Calculated properties

According to PET-OMat-S (machine-learned potential), monoclinic Cr2TiTe2Se2 (space group No. 11) (2 + 2 superlattice) has a volume of 22.4 Å³ per atom.
According to PBEsol, trigonal NaAgCdSeS (space group No. 156) (1 + 1 superlattice) has a volume of 22.2 Å³ per atom.
According to PET-OMat-S (machine-learned potential), orthorhombic LaYNi2Au (space group No. 38) (3 + 3 superlattice) has a volume of 20.5 Å³ per atom.
At the PBEsol level, orthorhombic Ag2BiSb (space group No. 28) (2 + 2 superlattice) shows a volume of 23.1 Å³ per atom.
In the lab, ZnTe (F-43m) shows a volume of 28.22 Å³/atom (diffraction). According to PBEsol, rock-salt ZnTe (space group No. 225) has a volume of 22.7 Å³ per atom.
At the HSE06 level, CsRbKCu3AsP (space group R3m) (2 + 2 superlattice) shows a volume of 28.1 Å³ per atom.
According to r2SCAN, tetragonal Ca2Rh2SiGeN2 (space group No. 99) (1 + 1 superlattice) has a volume of 16.1 Å³ per atom.
At the r2SCAN level, chalcopyrite ZnSnP2 (space group I-42d) shows a volume of 22.6 Å³ per atom.